| Compound | Space group | System | measured | Theory | Remark | Result |
|---|---|---|---|---|---|---|
| La4Y2O9 | C2/m | +0.8% biaxial strain in the (001) plane | - | PET-OMAD-S (machine-learned potential) | doubtful: it relaxed to a cell whose proportions differ from the given one's by over 8% | volume 15.5 Å³/atom |
| GaAl3As4 | Amm2 | - | Ga0.25Al0.75As (alloy, F-43m): smallest direct gap 2.42 eV (300 K, Schottky barrier photoresponse) | GLLB-SC | - | theoretical minimum direct band gap 1.930 eV |
| SrTiO3 (STO) | P4mm | - | SrTiO3 (Pm-3m): volume 11.85 Å³/atom (diffraction) | vdW-DF | - | volume 12.7 Å³/atom |
| AlB5P6 | Cm | +0.8% uniaxial strain along [100] | - | PBE | - | volume 13.2 Å³/atom |
| ErGa3 | Pm-3m | - | volume 18.67 Å³/atom (diffraction) | MACE-MPA-0 (machine-learned potential) | - | volume 19.2 Å³/atom |
| rutile iridium dioxide | - | +1% biaxial strain in the (110) plane | unstrained IrO2 (P42/mnm): volume 10.68 Å³/atom (diffraction) | PBE | - | volume 11.0 Å³/atom |
| B2NP | Pmm2 | at 1 GPa | - | rev-vdW-DF2 | - | volume 12.1 Å³/atom |
| InGaAl2O6 | R3 | - | - | SevenNet-0 (machine-learned potential) | - | bulk modulus B 192 GPa |
| Ga6AlSb2As5 | Cm | - | - | PBE | - | theoretical density 4.953 g/cc; average nearest-neighbor distance 2.515 angstrom; unit-cell parameter a 18.11 angstrom; length of lattice vector b 4.165 angstrom; cell parameter along the c axis 10.19 angstrom; angle between the a and c axes of the conventional cell 111.9 deg |
| NiAs-type AuSn | - | -3% biaxial strain in the (11-20) plane | - | PBE | doubtful | mean Fermi velocity ⟨vF⟩ 10.86 10⁵ m/s |
| ordered Na0.25Li0.75H2N | C2 | at 3 GPa | - | PBE | doubtful | mh* (harmonic average over directions) 3.317 m0 |
| TaVRh2 | P4/mmm | - | - | PBEsol | - | theoretical density 12.73 g/cc; average nearest-neighbor distance 2.646 angstrom; unit-cell parameter a 2.785 angstrom; cell parameter along the c axis 7.362 angstrom; ⟨d⟩ from the Rh site to its 13 NNs 2.778 angstrom |
| Li2CoMn3O8 | R3m | - | - | vdW-DF-cx | - | maximum spin magnetic moment on a single atom 2.617 μB |
| Ge3HfSn2S9 | Cmmm | - | - | PBE | doubtful | electronic density of states near the Fermi level (within about 0.4 eV) 0.331 states/eV per atom |
| cubic hafnia | Fm-3m | - | HfO2 (monoclinic, P21/c): smallest direct gap 5.61 eV (powder, 300 K, diffuse reflectance) | HSE06@PBE | - | theoretical minimum direct band gap 5.636 eV |
| Ba2ZrPbO6 | P4/mmm | - | - | PW91 | - | volume 15.9 Å³/atom |
| CrFeAlSb | P21 | +2% uniaxial strain along [001], other dimensions held | - | PBE | - | magnetization M 1.00 μB per atom |
| AuPdSn2 | P-3m1 | on the lattice of AuCuSn2 | - | PBE | without LO-TO splitting | top zone-centre optical mode 229 cm-1 |
| ordered In0.5Ga0.5P0.5Sb0.5 | P3m1 | +2.4% biaxial strain in the (0001) plane | - | PBE | without LO-TO splitting | top zone-centre optical mode 306 cm-1 |
| LiPbAlBi2 | Pmmm | +2.4% biaxial strain in the (001) plane | - | LDA | - | distance from lead to the furthest atom in its first coordination sphere 3.515 angstrom; εzz (z normal to the (001) plane) -2.172 % |
| CSi3 | R-3m | - | - | GFN1-xTB (tight binding) | without LO-TO splitting | top zone-centre optical mode 637 cm-1 |
| Ca2BiTaO6 | I4/m | - | - | r2SCAN | - | electron band mass 0.65 m0 |
| VSnS4 | - | sheet, -2% uniaxial strain in its plane, at right angles to a shortest lattice vector | - | HSE06 | - | maximum spin magnetic moment on a single atom 1.225 μB |
| Pb2Rh | I4/mcm | - | volume 21.64 Å³/atom (diffraction) | r2SCAN | - | volume 22.2 Å³/atom |
| In4Se3 (tetraindium triselenide) | Pnnm | +2.4% biaxial strain in the (001) plane | unstrained In4Se3 (orthorhombic, Pnnm): band gap 0.64 eV (direct) | HSE03 | doubtful: the step to a band edge, which was taken from another method's bands, may not hold here | theoretical band gap 0.35 eV |
| Ta2Te3Se | P3m1 | - | - | LDA | - | volume 23.7 Å³/atom |
| Hf2NbN3 | P-3m1 | - | - | PBE | - | electronic density of states near the Fermi level (within about 0.2 eV) 0.333 states/eV per atom |
| ZnS (zinc sulphide) | P63mc | +1.5% uniaxial strain along [0001], other dimensions held | unstrained ZnS (zincblende, F-43m): band gap 3.7 eV (300 K) | PBEsol | - | theoretical minimum direct band gap 1.998 eV |
| CoPt | Pm-3m | - | CoPt (P4/mmm): volume 13.34 Å³/atom (diffraction) | PBE | - | volume 13.7 Å³/atom |
| L12 Pt3Sn | - | at 8 GPa | - | PBEsol | - | electronic density of states near the Fermi level (within about 0.2 eV) 0.295 states/eV per atom; mean Fermi velocity ⟨vF⟩ 3.109 10⁵ m/s |
| PdAu | R-3m | - | - | vdW-DF-cx | - | volume 16.0 Å³/atom |
| Li2ScBiS4 | C2/m | - | - | PBEsol | doubtful | electron band mass 0.93 m0 |